DFT results

crystal, symmetry, case, functional, remark, CBM effective mass [m₀], experiment
HfCdO₃, R32, -, PBE, -, 0.33, -
calcite CaCO3, R-3c, +2.25% shear strain between [1-100] and [0001], PBE, doubtful, 1.81, -
MgZnO2, P-4m2, -1.2% biaxial strain in the (001) plane, optB88-vdW, -, 0.26, -
double perovskite BiNaCs₂I₆, -, (111)-plane biaxial strain: -0.75%, r2SCAN, doubtful, 0.34, -
ordered CsTa₀.₅Nb₀.₅O₃, P4/mmm, -, r²SCAN+rVV10, -, 0.44, -
K2WO4, C2/m, -, PBE, -, 0.59, -
ordered Ba₀.₅Sr₀.₅ZrO₃, Pmm2, (001)-plane biaxial strain: -1.5%, r2SCAN, doubtful, 0.70, -
WZ InP, -, -, PBE, -, 0.04, "InP (P63mc): electron mass 0.078 m_e (nanostructure, along c, magneto-photoluminescence up to 29 T)"